Calculated properties

Calculations on Ti<sub>2</sub>H in C2/m with PBEsol (remark: doubtful: it relaxed to a cell whose proportions differ from the given one's by over 8%) yield an average volume per atom of 11.5 A^3/atom.
Calculations on TaNi<sub>2</sub>Al<sub>3</sub> in P4/mmm with HSE06 yield an average volume per atom of 13.3 A^3/atom.
With PBEsol, we obtain for BaCa<sub>4</sub>Cd in P4/mmm (-1.5% biaxial strain in the (001) plane) an average volume per atom of 38.1 A^3/atom.
Calculations on Ta<sub>2</sub>O<sub>5</sub> in Pmmn (-1% biaxial strain in the (001) plane) with PET-OMat-S (machine-learned potential) yield an average volume per atom of 14.0 A^3/atom. Experimentally, unstrained Ta2O5 (Pmmm) has a volume of 12.73 Å³/atom (diffraction).
Calculations on SiSe<sub>2</sub> in I-42d with PET-MAD-S 1.6 (machine-learned potential) yield an average volume per atom of 26.1 A^3/atom. In experiments on SiSe2 (Ibam), the volume is 28.28 Å³/atom (diffraction).
With SCAN+rVV10, we obtain for BaMgAg<sub>2</sub>V<sub>2</sub>O<sub>8</sub> in P-3 an average volume per atom of 13.3 A^3/atom.
With HSE06, we obtain for TaRh in Cmcm an average volume per atom of 16.0 A^3/atom.
With PBEsol, we obtain for Li<sub>2</sub>MgGeSe<sub>2</sub>S<sub>2</sub> in C2 an average volume per atom of 22.3 A^3/atom.
With SG4, we obtain for MgSc<sub>2</sub>In in P4/mmm an average volume per atom of 21.9 A^3/atom.
Calculations on HfMoSn<sub>2</sub>S<sub>8</sub> in C2/m with HSE03 yield an average volume per atom of 23.2 A^3/atom.
With PBEsol, we obtain for BaSrPBr in R3m an average volume per atom of 33.2 A^3/atom.
Calculations on BaHfV<sub>2</sub>O<sub>8</sub> in P-3m1 with r2SCAN yield an average volume per atom of 16.6 A^3/atom.
Calculations on Pb<sub>2</sub>Fe<sub>2</sub>OS<sub>2</sub>F<sub>2</sub> in I4/mmm (-3% biaxial strain in the (001) plane) with HSE06 yield an average volume per atom of 16.3 A^3/atom.
Calculations on KBaSrLa<sub>3</sub>Ca<sub>6</sub> in I4mm with HSE06 yield an average volume per atom of 47.4 A^3/atom.
With PBEsol, we obtain for Hf2MoPt in Fm-3m an average volume per atom of 17.3 A^3/atom.
Calculations on Fe<sub>4</sub>Ga<sub>3</sub>Ge in P4/mmm with PBEsol yield an average volume per atom of 11.6 A^3/atom.
Calculations on In<sub>3</sub>BAs<sub>3</sub>Sb in Pmm2 with PET-MAD-S 1.6 (machine-learned potential) yield an average volume per atom of 25.3 A^3/atom.
Calculations on GaSc<sub>3</sub>N<sub>4</sub> in R-3m with SCAN yield an average volume per atom of 10.9 A^3/atom.
Calculations on MgCd2S2Te in P3m1 (+4.5% biaxial strain in the (0001) plane) with SevenNet-l3i5 (machine-learned potential) yield an average volume per atom of 29.9 A^3/atom.
With r2SCAN, we obtain for Sn<sub>3</sub>Ge<sub>2</sub>SiN<sub>8</sub> in R3m (at 6 GPa) an average volume per atom of 10.9 A^3/atom.
With r2SCAN, we obtain for GeO<sub>2</sub> in I4<sub>1</sub>/amd an average volume per atom of 10.4 A^3/atom. In the lab, GeO2 (P42/mnm) shows a volume of 9.20 Å³/atom (diffraction).
With rev-vdW-DF2, we obtain for BaIn2TeSe3 in C2 (-3% biaxial strain in the (100) plane) an average volume per atom of 32.4 A^3/atom.
Calculations on Hg8SeTe7 in P-4m2 with Stillinger-Weber (force field) yield an average volume per atom of 33.0 A^3/atom.
With r2SCAN, we obtain for BiInRb2I6 in R3 (at a pressure of 2 GPa) (remark: doubtful) an average volume per atom of 42.3 A^3/atom.